With DFT-PBEsol, we obtain for K2TlPO4 in I-42m a mean clamped-ion dielectric constant of 3.348, a polarization-averaged long-wavelength refractive index of 1.830 and a refractive index difference ne − no of 0.114.
Calculations on Be2SnSiAs4 in I-4 with DFT-PBEsol (remark: doubtful) yield a mean clamped-ion dielectric constant of 12.36 and a polarization-averaged long-wavelength refractive index of 3.515.
With DFT-PBEsol, we obtain for Cd2SeS in P-4m2 (remark: doubtful) a mean clamped-ion dielectric constant of 7.816 and a polarization-averaged long-wavelength refractive index of 2.796. In the lab, Cd2SeS (alloy, P63mc) shows a refractive index of 2.35 (film, transmission).
Calculations on Al6As5N in P31m with DFT-PBEsol (remark: doubtful) yield a mean clamped-ion dielectric constant of 9.801 and a polarization-averaged long-wavelength refractive index of 3.131.